formula; symmetry; system; measured; theory; remark; result
Al2Cu; Cmcm, No. 63; V(Al)^{0} defect (next to 6 Al and 6 Cu), aluminum-rich, 36 atoms/cell; -; MACE-MPA-0 (machine-learned potential); -; E_f 0.19 eV
hcp Lu; -; -; volume 29.50 Å³/atom (diffraction); GGA-PBE; -; cell volume per atom 29.1 Å³ per atom
Nb2WVO8; P2/m, No. 10; F(O) defect (next to 2 Nb and 1 W), 1 in every 16 substituted; -; DFT-LDA; -; "density of states N(E) averaged over approximately E_F ± 0.4 eV 0.508 states/eV per atom; spin polarisation near the Fermi level 17.86 %; net magnetic moment of the simulation cell (spin only) 1.461 Bohr magnetons; maximum local spin moment 0.563 Bohr magnetons"
SnZnSe2; R3m; -; -; DFT-LDA; -; effective mass of electrons 0.33 m_0
ordered Hf0.5Zr0.5O2; Pc, No. 7; (0 1 0) slab, slab thickness = 15.9 Å; -; RPBE; -; E_vac − E_CBM 3.25 eV
ordered Hf0.5Ti0.5S2; Cmmm, No. 65; vanadium substitutional on Hf, 1 in every 4 substituted; -; vdW-DF-cx; doubtful: the moment doesn't fit the electron count, so bands are partly filled on this k-mesh; "net magnetic moment of the simulation cell (spin only) 0.620 Bohr magnetons; maximum local spin moment 0.561 Bohr magnetons"
Pt3Cd; Pm-3m, No. 221; Pb(Cd) defect, 1 in every 8 substituted; -; r2SCAN meta-GGA; -; "unit-cell edge length a 4.022 angstrom; average distance from the dopant site to its 12 nearest neighbors 2.870 angstrom; volume change per atom 0.887 %"
HfNbAlC; P-3m1, No. 164; -; -; PET-OMAD-S (machine-learned potential); -; incompressibility 142 GPa
MgZnAl4O8; F-43m, No. 216; -; -; PBEsol+D3; -; calculated E_gap 4.37 eV
SiH; P-3m1; -; -; r2SCAN+D3(BJ); -; heat of formation 0.04 eV per atom
AuAgIn; F-43m, No. 216; -; -; PBE+D4; -; "density of states N(E) averaged over approximately E_F ± 0.2 eV 0.383 states/eV per atom; Fermi velocity averaged over the Fermi surface 11.46 10⁵ m/s"
TiVGe2Si2; F222, No. 22; (1 1 0) slab, slab thickness = 6.2 Å; -; GGA-PBEsol; -; workfunction 4.66 eV
TiAl2; Cmmm, No. 65; (0 1 0) slab, slab thickness = 6.0 Å; -; GGA-PBEsol; -; workfunction 4.32 eV
Cd6SSe3Te2; P3m1, No. 156; -; -; HSE06 hybrid DFT; -; "calculated max. energy gap near E_F 0.938 eV; calculated HOMO-LUMO gap 0.938 eV"
Pb3SeTe2; P-3m1, No. 164; (10-10) slab, slab thickness = 15.5 Å; -; GGA-PBEsol; -; "⟨d_NN⟩ 3.016 angstrom; separation of the film's two opposite outermost atomic planes 14.36 angstrom; minimum nearest-neighbour distance 2.851 angstrom"
GaBAl2As2Sb2; Cm, No. 8; (0 1 0) slab, slab thickness = 8.0 Å; -; GGA-PBEsol; -; E_vac − E_VBM 5.11 eV
Y2Hf2O7; C2/m, No. 12; (0 1 0) slab, slab thickness = 14.1 Å; -; GGA-PBEsol; -; E_vac − E_VBM 5.65 eV
WMoS3Te; P3m1, No. 156; Sb(W) defect, 1 in every 4 substituted; -; r2SCAN+D3(BJ); -; substitutional energy 4.55 eV
CsRbCd2Br6; Fm-3m, No. 225; -; -; GGA-PBE; doubtful; hole effective mass m_h* harmonically averaged over directions 0.483 m_0
Rh2O3; R-3c; (0001) surface, 7.0 Å film; bulk Rh2O3 (III, Pbca): band gap 1.2 eV; GGA-PBE; -; calculated lowest direct band-gap energy E_dir 0.363 eV
TiPdSi2; Pmn21, No. 31; (1 0 0) slab, slab thickness = 5.9 Å; -; vdW-DF; -; density of states N(E) averaged over approximately E_F ± 0.2 eV 0.683 states/eV per atom
CdI2-type H2ZnO2; -; two-dimensional (2D) nanosheet, 2-layer stack; -; r2SCAN+D3(BJ)-ATM; -; E_vac − E_VBM 4.01 eV
K4SnI6; Pbam, No. 55; -; -; GGA-PBEsol; -; cell volume per atom 40.2 Å³ per atom
MoSi2-type Hf2Cu; I4/mmm, No. 139; (1 1 0) slab, slab thickness = 8.8 Å; -; DFT-LDA; -; surface energy per unit area 2.22 J m-2
TiHfCN; R3m; -; -; PET-OMAD-S (machine-learned potential); -; cell volume per atom 10.7 Å³ per atom
GaSb; Pa-3, No. 205; (0 0 1) slab, slab thickness = 11.3 Å; GaSb (zincblende, F-43m): work function 4.76 eV; DFT-LDA; -; workfunction 4.43 eV
SnGe3S2Se2; Pm, No. 6; two-dimensional (2D) nanosheet, 2-layer stack; -; rVV10; -; "⟨d_NN⟩ 2.540 angstrom; distance between the outermost atomic planes 8.553 angstrom; avg. interlayer spacing 5.697 angstrom"
HfSnS2Se2; Pm, No. 6; -; -; PET-OMAD-S+D3(BJ) (machine-learned potential); without LO-TO splitting; ω_max(Γ) 315 cm-1
TiCd; P4/nmm, No. 129; Pb(Cd) defect, dopant: Pb, 12.5%; -; GGA-PBEsol; -; density of states N(E) averaged over approximately E_F ± 0.4 eV 0.733 states/eV per atom
SnGe; Pm; P substituting for Ge (next to 2 Ge and 2 Sn), 6.25% P; -; GGA-PBEsol; -; density of states N(E) averaged over approximately E_F ± 0.4 eV 0.133 states/eV per atom
Sb2OS2; P4/nmm, No. 129; two-dimensional (2D) nanosheet, 1L nanosheet; -; PBE+D3(BJ); -; E_vac − E_VBM 4.40 eV
ordered PtSe1.75Te0.25; -; Bi(Se) defect (site 4 of 7) in a sheet, 1 in every 14 substituted; -; GGA-PBEsol; -; "unit-cell edge length a 3.792 angstrom; lattice parameter b 6.568 angstrom; distance between the outermost atomic planes 8.011 angstrom; average distance from the dopant site to its 3 nearest neighbors 2.695 angstrom; relative variation of the area per atom 1.493 %"